DFT results

r2SCAN run on intermetallic TiZn4 (R-3m) finished: calculated energy band gap = 0.00 eV
HSE06 run on Ba2Sn3S8 (Pc) finished: calculated energy band gap = 2.81 eV
r2SCAN run on tantalum antimonide Ta5Sb4 (I4/m) finished: calculated energy band gap = 0.00 eV
DD-RSH-CAM with spin-orbit coupling run on Ag2SiS3 (Cmc21) finished: calculated energy band gap = 2.85 eV
HSE06 run on magnesium vanadium nitride Mg2VN3 (Cc) finished: calculated energy band gap = 2.73 eV
DD-r2SCANH with spin-orbit coupling run on yttrium silver telluride YAg3Te3 (R-3) finished: calculated energy band gap = 1.64 eV
HSE06+D3 run on Ag2SiSe2S (Cmc21) finished: calculated energy band gap = 1.84 eV
DD-r2SCANH with spin-orbit coupling run on scheelite-type BaMoO4 (I41/a) finished: calculated energy band gap = 7.01 eV; vs experiment: band gap 4.43 eV (Urbach fit of absorption edge)
B3LYP run on mercury zinc beryllium selenide HgZn16Be15Se32 (I-4) finished: calculated energy band gap = 3.38 eV
r2SCAN run on tantalum tungsten nitride Ta63WN64 (Fmmm) finished: calculated energy band gap = 0.00 eV
r2SCAN+rVV10 run on MnMg4Te4Se (I-4) finished: calculated energy band gap = 2.63 eV
HSE06 run on calcium lanthanum phosphide Ca3LaP3 (P2_13) finished: calculated energy band gap = 1.89 eV
r2SCAN run on TaSn2 (Fddd) finished: calculated energy band gap = 0.00 eV
HSE06 run on barium yttrium zinc oxide BaY2ZnO5 (Pnma) finished: calculated energy band gap = 4.72 eV
r2SCAN run on barium copper molybdenum oxide Ba24CuMo7O48 (P1) finished: calculated energy band gap = 0.50 eV
r2SCAN run on intermetallic MnIr5 (Cmmm) finished: calculated energy band gap = 0.00 eV
DD-r2SCANH with spin-orbit coupling run on stannite ZnCu2SiTe4 (I-42m) finished: calculated energy band gap = 0.86 eV; vs experiment: band gap 1.47 eV (stannite, 300 K, direct)
r2SCAN+rVV10 run on Ba4SiAs4 (P-43n) finished: calculated energy band gap = 1.24 eV
HSE06 run on radium zirconium oxide RaZrO3 (Pm-3m) finished: calculated energy band gap = 4.72 eV
HSE06 run on In2AgAsS2 (I-4m2) finished: calculated energy band gap = 0.78 eV
HSE06 run on Hg4Ag5P8Cl5 (C2/m) finished: calculated energy band gap = 1.96 eV
evGW0 run on lithium tin bromide LiSnBr3 (R3c) finished: calculated energy band gap = 4.82 eV
HSE06 run on magnesium zinc sulfide Mg2ZnS3 (Cmc2_1) finished: calculated energy band gap = 4.19 eV
DD-r2SCANH with spin-orbit coupling run on Cu2MgSnS4 (I-42m) finished: calculated energy band gap = 1.48 eV; vs experiment: band gap 1.6 eV
G0W0 with spin-orbit coupling run on wurtzite ZnS (P6_3mc) finished: calculated energy band gap = 3.75 eV; vs experiment: band gap 3.91 eV (2H, 2 K, gap at Gamma)
HSE06 run on Al4SbP3 (Amm2) finished: calculated energy band gap = 0.98 eV
HSE06 run on strontium calcium oxide Sr3CaO4 (Cmmm) finished: calculated energy band gap = 4.81 eV
r2SCAN run on potassium calcium phosphide KCaP (P4/nmm) finished: calculated energy band gap = 2.19 eV
HSE06 run on K2Te (Fm-3m) finished: calculated energy band gap = 2.99 eV
HSE06 run on AlZnON (Pmn2_1) finished: calculated energy band gap = 3.64 eV
PBEsol run on hafnium molybdenum germanide HfMoGe (Pnma) finished: calculated energy band gap = 0.00 eV
HSE06 run on NbAl3Ca3Si2O14 (P321) finished: calculated energy band gap = 5.60 eV